Simulation summary

| crystal | space group | system | functional | volume [Å³/atom] | measured |
|---|---|---|---|---|---|
| orthorhombic potassium iron chromium fluoride KFeCrF6 | Imma, #74 | - | PBE+U | 16 | - |
| hexagonal zirconium molybdenum selenide ZrMoSe4 | P-6m2, #187 | - | LDA | 21 | - |
| cubic N2NiO6 | Pa-3, #205 | - | PBEsol | 11 | volume 10.85 Å³/atom (diffraction) |
| rhombohedral lanthanum yttrium aluminum oxide LaYAl2O6 | R32, #155 | (0001) biaxial strain, ε = -1.2% | PBE | 11 | - |
| monoclinic ordered PtGe0.25Si0.75 | Pm, #6 | uniaxial strain ε = +1.2% along [100] | PET-OMat-S (machine-learned potential) | 16 | - |
| trigonal indium gallium arsenide InGa2As3 | P3m1, #156 | at 1.5 GPa | PBEsol | 24 | - |
| orthorhombic barium zirconium titanium oxide Ba3ZrTi2O9 | Pmm2, #25 | uniaxial strain ε = -1% along [001] | PBEsol | 13 | - |
| cubic Li-Cd-Pd compound Li2CdPd | Fm-3m, #225 | - | r2SCAN | 15 | - |
| rutile-type Br2Ca | - | - | MACE-MPA-0 (machine-learned potential) | 35 | Br2Ca (Pnnm): volume 32.74 Å³/atom (diffraction) |
| trigonal lithium bismuth gallium oxide Li2BiGaO4 | P-3m1, #164 | - | PBEsol | 14 | - |
| monoclinic tungsten molybdenum carbide W5Mo2C7 | Cm, #8 | uniaxial strain ε = +2.4% along [001] | r2SCAN | 11 | - |
| orthorhombic ordered Nb0.5Ta0.5Si2 | Pmma, #51 | - | SevenNet-0 (machine-learned potential) | 15 | - |
| monoclinic Cd7SSeTe5 | Cm, #8 | - | PET-MAD-S 1.6 (machine-learned potential) | 33 | - |
| rhombohedral indium chromium oxide In6CrO12 | R-3, #148 | - | PET-OMAD-S (machine-learned potential) | 12 | - |
| hexagonal zirconium iron telluride Zr6FeTe2 | P-62m, #189 | - | PBE | 21 | - |
| monoclinic aluminum scandium tantalum oxide AlScTa2O8 | P2, #3 | - | SevenNet-l3i5+D3(BJ) (machine-learned potential) | 11 | - |